Computed values

compound, space group, case, theory, remark, highest Γ-point phonon frequency [cm⁻¹], experimental value
ZrSiS, #129, at 6 GPa, CHGNet 0.3.0 (machine-learned potential), without LO-TO splitting, 375, "ZrSiS (tetragonal PbFCl-type, P4/nmm) at ambient pressure: highest zone-centre phonon 347 cm⁻¹ (single crystal, 300 K, Raman spectroscopy)"
cubic perovskite AlYO₃, #221, at 2.5 GPa, PBEsol, without LO-TO splitting, 823, -
Sc₂GaInN₄, #111, -, PET-OMAD-S+D3(BJ) (machine-learned potential), without LO-TO splitting, 634, -
Nb₃W, #51, -, PET-OMAD-S (machine-learned potential), without LO-TO splitting, 237, -